According to PBEsol, the (212) facet of MgCoIn2 [#136] (no spin) has a surface formation energy of 1.16 J/m². At the r2SCAN+rVV10 level, Ga2GeTe [#31] shows a shear modulus μ of 32 GPa and a Young's modulus of elasticity of 80 GPa. According to HSE06, KAs8O12(AsF6) [Pmmm] has a formation energy of -1.54 eV atom⁻¹. According to r2SCAN+rVV10, harmonic, Sc2GeTe [R-3m] (element: Ge) has a lowest Γ-point optical phonon frequency (r2SCAN, negative if imaginary) of 123 cm^-1, a highest zone-centre mode frequency from r²SCAN, neglecting LO–TO splitting of 259 cm^-1, a minimum r2SCAN phonon frequency at cell-doubling zone-boundary points (negative if imaginary) of 78 cm^-1, a phonon ω_min (r2SCAN, negative if imaginary, else 0) of 0 cm^-1, a r²SCAN maximum phonon frequency ω_max of 268 cm^-1 and a r²SCAN mean phonon frequency of 165 cm^-1. According to r2SCAN, La2Be2O5 [C2/c] has a bulk modulus K of 153 GPa. At the G0W0 from r2SCAN (with r2SCAN's spin-orbit coupling added) level, CuAu-ordered Ga2AsP [#115] shows a calculated smallest direct gap from G0W0 with spin-orbit coupling of 2.01 eV and a calculated offset of the smallest direct gap above the band gap in G0W0 with SOC of 0.04 eV. At the r2SCAN+rVV10 level, K2Mg3Te4 [Cm] shows a bulk modulus K of 18 GPa. At the PBEsol level, Be7SnTe8 [#156] shows a ρ of 5.35 g/cm^3 and a ΔE vs. competing phases of 41 meV atom⁻¹. At the r2SCAN level, SrOs2B2 [#70] shows a ρ of 10.55 g/cm^3, a ΔE vs. competing phases of 75 meV atom⁻¹, a cohesive energy of 6.27 eV atom⁻¹ and an electronic density of states at the Fermi level N(E_F) of 0.59 per eV per atom. At the HSE06 level, Ba2LaPN4 [#11] shows a calculated E_g^dir of 2.10 eV. At the r2SCAN's bands with HSE06's correction to the gap (with spin-orbit coupling) level, LiZr2RhIrCuSn2 [#160] (temperature: 600, carriers: holes, doping: 19) shows a calculated band gap including spin-orbit coupling of 0.95 eV. At the PET-OMAD, anharmonic (SCPH), on a structure that the potential relaxed and DFT didn't level, KIrSe2 [#166] (temperature: 300) shows a lattice anharmonicity σ at room temperature (SCPH with a machine-learned force field, zero-point effects omitted) of 0.20. At the PBEsol level, BiAuTe2 [#160] shows a mean atomic volume of 32.3 A^3/atom. Measurements on BN (F-43m) find a volume of 5.91 Å³/atom (diffraction). According to HSE06, BN [#6] (no spin) has a mean atomic volume of 9.4 A^3/atom. At the r2SCAN+rVV10 level, TlVCl6 [C2/c] shows a formation energy of -1.29 eV atom⁻¹. At the r2SCAN level, the (10-17) facet of ZnWN2 [#160] shows a surface formation energy of 2.09 J/m². At the r2SCAN level, InGaSe3 [#9] shows a r2SCAN-calculated ε_inf of 7.10. At the r2SCANh level, NiIn2O4 [#91] shows a calculated band-gap energy of 1.74 eV. At the r2SCAN level, RePtBe4 [F-43m] shows a shear modulus μ of 100 GPa and a Young's modulus of elasticity of 260 GPa. At the G0W0 from r2SCAN level, SrAc2H4S2 [#139] shows a G₀W₀ onset energy for fast impact ionization by hot electrons of 7.7 eV, a calculated E_g (G0W0, as used in the ionization rates) of 2.90 eV, an onset energy of fast impact ionization for holes (G0W0) of 11.0 eV and a G0W0 quasiparticle lifetime of electrons 15 eV above the conduction band minimum of 0.65 fs. At the r2SCAN level, Sb2O3 [#137] shows a magnetization M of 0.00 Bohr magnetons per atom. At the r2SCAN+rVV10 level, the (001) facet of LaBN2 [#4] shows a surface formation energy of 1.31 J/m². At the r2SCAN level, Ti4C3 [#65] shows a ρ of 4.66 g/cm^3 and an electronic density of states at the Fermi level N(E_F) of 0.438 per eV per atom. At the HSE06 with spin-orbit coupling where it matters, averaged at 300 K, over all directions level, chalcopyrite MgGeAs2 shows an average hole effective mass (HSE06) of 0.33 m_e. According to r2SCAN, InSn2SbO8 [C2/c] has a magnetization M of 0.00 Bohr magnetons per atom. According to Boltzmann equation in r2SCAN, LiLaAlSbO6 [#149] (temperature: 300, grain: 20) has a direction-averaged lattice contribution to the thermal conductivity at room temperature from Boltzmann transport theory at the r2SCAN level of 4.07 W m⁻¹ K⁻¹, a minimum over directions of the lattice thermal conductivity κ_l at room temperature from r2SCAN Boltzmann transport of 3.88 W m⁻¹ K⁻¹, a ratio of largest to smallest principal lattice thermal conductivity at room temperature from the phonon Boltzmann equation at the r²SCAN level of 1.15, an average phonon linewidth-to-frequency ratio at room temperature from the Boltzmann transport equation with r2SCAN of 2.63 %, an off-diagonal fraction κ_OD/κ_L at room temperature (BTE, r2SCAN) of 9.41 % and an isotropically averaged lattice contribution to the thermal conductivity for a crystallite size of 20 nm at room temperature (DFT, r2SCAN) of 2.4 W m⁻¹ K⁻¹. According to PBEsol, Ta6Si2O9N2 [P-3m1] has a bulk modulus K of 254 GPa. At the Boltzmann equation in PET-MAD, on a structure that the potential relaxed and DFT didn't level, Pd2SeI2 [P41212] (temperature: 300) shows an off-diagonal share of the lattice thermal conductivity at room temperature in an MLIP-based BTE calculation of 25.05 %, a relative weight of the four-phonon channel in the scattering of phonons that carry heat, from MLIP-based Boltzmann transport at room temperature of 19.3 %, a MLIP-BTE mean free path Λ_50 at 50% thermal conductivity accumulation at room temperature of 2.9 nm, a phonon thermal conductivity along a at room temperature from the BTE with MLIP force constants of 0.52 W m⁻¹ K⁻¹, a κ_ph,b (300 K, MLIP + BTE) of 0.52 W m⁻¹ K⁻¹ and a κ_L along c at room temperature (MLIP-BTE) of 0.43 W m⁻¹ K⁻¹. Experiment gives CsCuHfSe3 (Cmcm) a band gap of 1.2 eV (powder, diffuse reflectance). According to HSEsol, CsCuHfSe3 [Cmcm] has a calculated E_g^dir of 1.08 eV, a calculated band gap including spin-orbit coupling of 1.02 eV, a ρ of 6.57 g/cm^3 and a ΔE vs. competing phases of -24 meV atom⁻¹. At the r2SCAN level, ScW2C3 [#194] shows a ρ of 11.54 g/cm^3, a cohesive energy of 7.38 eV atom⁻¹ and an electronic density of states at the Fermi level N(E_F) of 0.40 per eV per atom. At the r2SCANh level, Ge3SiO8 [#14] shows a calculated band-gap energy of 4.38 eV. According to r2SCAN, MgMnV(BO3)2 [#34] has a shear modulus μ of 65 GPa.